Simulation summary

Q: What does PET-OMat-S (machine-learned potential) give for TiPtSi [P63mc] (remark: without LO-TO splitting)?
A: The maximum zone-center phonon frequency (no LO-TO splitting) is 331 cm-1.

Q: What does DFT-r2SCAN give for Ta3WAs4 [P-1]?
A: The ΔEf is -0.4 eV atom⁻¹.

Q: What does DFT-HSE06 give for Li2InGaSSe3 [P1]?
A: The electron band mass is 0.27 m_0.

Task: estimate the DFT-r2SCAN result for W4N3 [Cmmm].
Answer: ΔEf -0.1 eV atom⁻¹

Q: What does DFT-HSE06 give for CuCo5 [Cmmm] (remark: doubtful: the cell isn't fully relaxed)?
A: The net spin moment is 1.6 Bohr magnetons per atom.

Q: What does DFT (LDA) give for silicon monosulfide (SiS) [Cmc21] (+1.5% uniaxial deformation along [100])?
A: The cell volume per atom is 21 Å³/atom.

Task: estimate the DFT-r2SCAN result for Au3Sb [Pm-3m].
Answer: cell volume per atom 19 Å³/atom

Task: estimate the PBEsol+DMFT result for α-NbPd3.
Answer: largest paramagnetic-state d-shell local moment at long times 0.184 μ_B, largest unscreened (instantaneous) d-shell local moment 1.773 μ_B and quasiparticle mass enhancement factor m*/mb 1.149

Task: estimate the HSE06+D3(BJ) result for h-ditungsten trinitride (+1.2% uniaxial deformation along [0001]).
Answer: electronic DOS in a window of about ±0.2 eV centered on the Fermi energy 0.273 states/eV per atom, strain energy Es 0.742 meV per atom and uniaxial stress (tension positive) 1.646 GPa

Task: estimate the DFT-HSE06 result for RaCr2Bi2 [I4/mmm] (+1% equibiaxial strain in (110)).
Answer: net spin moment 0.0 Bohr magnetons per atom

Q: What does DFT-r2SCAN give for LaHfNO2 [Pmma]?
A: The calculated direct band gap is 1.703 eV.
As measured, LaHfNO2 (Pnma) has a band gap of 3.35 eV.

Q: What does AM05 give for K4InBrCl4 [Cm] (-2.4% equibiaxial strain in (001))?
A: The hole conductivity effective mass (directional harmonic mean) is 0.829 m_0.

Q: What does DFT-r2SCAN give for AgCuCoSn [Pmmm] (under +1.5% shear between [010] and [100])?
A: The electronic DOS in a window of about ±0.2 eV centered on the Fermi energy is 0.620 states/eV per atom, the ⟨vF⟩ is 3.823 10⁵ m/s, the strain energy Es is 0.895 meV per atom and the τ_shear is 1.316 GPa.

Q: What does DFT-PBEsol give for Sr2LuInTe4 [Cmmm] (P2/m order with 62% unlike pairs)?
A: The cell volume per atom is 34 Å³/atom.

Q: What does HLE17 give for AgInSe2 [P42/m] (-1% uniaxial strain along [100])?
A: The electron band mass is 0.55 m_0.

Q: What does non-SCC DFTB+LJ (tight binding) give for C15H10O2 [P-1] (pressurized to 1.5 GPa) (remark: doubtful)?
A: The hole conductivity effective mass (directional harmonic mean) is 9.021 m_0.